Simulation summary

At the r2SCAN meta-GGA level, the point defect Al_Ge in hexagonal Fe₅Ge₃ (P6₃/mcm, hexagonal) (1 out of 12) shows a density of states N(E) averaged over approximately EF ± 0.4 eV of 0.607 states/eV per atom, a spin polarisation near the Fermi level of -50.40 %, a cell spin magnetic moment of 45.27 μ_B and a maximum local spin moment of 2.897 μ_B. According to GGA-PBEsol, rhombohedral La₄Hf₃O₁₂ (R-3, rhombohedral) (remark: doubtful) has a hole effective mass mh* harmonically averaged over directions of 1.123 m₀. According to mBEEF, the point defect Ge_As (site 2 of 2) in trigonal In₆PAs₂Sb₃ (P3m1, trigonal) (1 out of 6) (remark: doubtful: it includes the strain energy of another functional's geometry) has a ΔE_sub of 1.22 eV. According to HSE06 hybrid DFT, the point defect La_Al⁰ in tetragonal LaCuAlSi₂ (I-4m2, tetragonal) (25-atom supercell) has a density of states N(E) averaged over approximately EF ± 0.4 eV of 0.307 states/eV per atom. At the HISS level, the tetragonal Ti₅AlSb₂ (101) surface (I4/mcm, tetragonal) (film 4.6 angstroms in thickness) shows a density of states N(E) averaged over approximately EF ± 0.2 eV of 0.594 states/eV per atom. At the MS-B86bl level, the point defect Hf_Ta (8-fold site) in monoclinic Ta₂NbW₄ (Cm, monoclinic) (1 out of 8) shows a density of states N(E) averaged over approximately EF ± 0.4 eV of 0.700 states/eV per atom. According to MGGAC, the trigonal CeTi₂O₆ (11-20) surface (P-31m, trigonal) (film 7.6 angstroms in thickness) has an IP of 7.31 eV. According to GGA-PBEsol, S substituting for As in wurtzite GaAs (P63mc) (1 in 24) has a computed largest gap near EF of 0.353 eV and a computed energy of the lowest unoccupied state relative to the highest occupied state of 0.000 eV. Measurements on undoped GaAs (cubic, F-43m) find a band gap of 1.42 eV (direct). At the HSE06 hybrid DFT level, tetragonal calcium silicon nitride (CaSiN₂) (I-42d, tetragonal) shows a cell volume per atom of 12.0 Å³/atom. Experimentally, CaSiN2 (Pbca) has a volume of 12.11 Å³/atom (150 K, diffraction). According to PET-OMat-S (machine-learned potential), the (10-10) surface of TaMoFe4 (P-3m1) (8.1 Å film) has a surface energy per unit area of 2.77 J/m^2. According to r2SCAN meta-GGA, the tetragonal Ni₂CuAl₃ (110) surface (P4/mmm, tetragonal) (film 4.1 angstroms in thickness) (remark: doubtful) has a density of states N(E) averaged over approximately EF ± 0.2 eV of 0.518 states/eV per atom. According to SevenNet-l3i5 (machine-learned potential), the orthorhombic NbAu (100) surface (Cmme, orthorhombic) (film 5.4 angstroms in thickness) (remark: doubtful) has a surface energy per unit area of 1.03 J/m^2.